Computed values

Within HISS, tetragonal AlCo₂Zr [#139] (remark: doubtful) is found to have an average volume per atom of 15 A^3/atom.
monoclinic Ge₉Sn [#8] was studied in HSE12s, where its average volume per atom equals 24 A^3/atom.
orthorhombic B₄TiY [#47] was studied in PET-OMAD-S (machine-learned potential), where its average volume per atom equals 10 A^3/atom.
Within vdW-DF, cubic MgNTi₃ [#221] is found to have an average volume per atom of 15 A^3/atom.
In experiments on unstrained TaSe2 (P63/mmc), the volume is 21.67 Å³/atom (diffraction). 1T-tantalum diselenide (uniaxial strain ε = +1% along [11̄00]) was studied in LDA, where its average volume per atom equals 20 A^3/atom.
trigonal Co₂Fe₇ [#162] was studied in PET-OMat-S (machine-learned potential), where its average volume per atom equals 11 A^3/atom.
Within r²SCAN, Ru5GeSi4 [P4/mmm] is found to have an average volume per atom of 13 A^3/atom.
Experimentally, TiTe (P63/mmc) has a volume of 20.34 Å³/atom (diffraction). hexagonal TiTe (titanium monotelluride) [#187] was studied in MACE-MPA-0 (machine-learned potential), where its average volume per atom equals 21 A^3/atom.
Within TM, Pb2SnSSe2 [Imm2] is found to have an average volume per atom of 27 A^3/atom.
Within r2SCAN+SOC, orthorhombic RuSi₂Zr₂ [#71] is found to have an average volume per atom of 17 A^3/atom.
orthorhombic Br₂O₂SmY [#74] was studied in HSE06 (remark: doubtful: it relaxed to a cell whose proportions differ from the given one's by over 8%), where its average volume per atom equals 23 A^3/atom.
Within r²SCAN, tetragonal GeSiSn₂ [#115] (-1% (001) biaxial strain) is found to have an average volume per atom of 28 A^3/atom.
Within PET-OMAD-S (machine-learned potential), tetragonal Mg₅Ti₃ [#139] is found to have an average volume per atom of 19 A^3/atom.
Within SevenNet-l3i5 (machine-learned potential), orthorhombic Si₃Sn [#63] (-1.5% (100) biaxial strain) is found to have an average volume per atom of 23 A^3/atom.
Within PBEsol, tetragonal Ag₂Te₄TiZn [#82] is found to have an average volume per atom of 30 A^3/atom.
When Cr2Ti (P63/mmc) is measured, the volume is 14.05 Å³/atom (diffraction). Within OFR2, C15 Cr₂Ti is found to have an average volume per atom of 13 A^3/atom.
In the lab, GeO2 (P42/mnm) shows a volume of 9.22 Å³/atom (diffraction). orthorhombic GeO₂ (germanium dioxide) [#40] was studied in r²SCAN, where its average volume per atom equals 16 A^3/atom.
Within PET-MAD-S 1.6 (machine-learned potential), monoclinic Ba₄ClF₇ [#6] is found to have an average volume per atom of 21 A^3/atom.
BAl3Sb4 [R3m] (at 1 GPa) was studied in HSE06, where its average volume per atom equals 26 A^3/atom.
Within MS-PBEl, cubic Cu₃V [#225] is found to have an average volume per atom of 12 A^3/atom.
tetragonal MgRhZr₂ [#99] (at 1.5 gigapascals) was studied in optB88-vdW, where its average volume per atom equals 19 A^3/atom.
As measured, ZrO2 (P21/c) has a volume of 11.74 Å³/atom (diffraction). rutile-type zirconia was studied in r²SCAN, where its average volume per atom equals 13 A^3/atom.
Experiment gives Cu2LiSi (Fm-3m) at ambient pressure a volume of 12.04 Å³/atom (diffraction). Within PBEsol, cubic Cu₂LiSi [#225] (at 5 gigapascals) is found to have an average volume per atom of 11 A^3/atom.
tetragonal ZnSnP₂ (zinc tin phosphide) [#115] was studied in PET-OMat-S (machine-learned potential), where its average volume per atom equals 23 A^3/atom.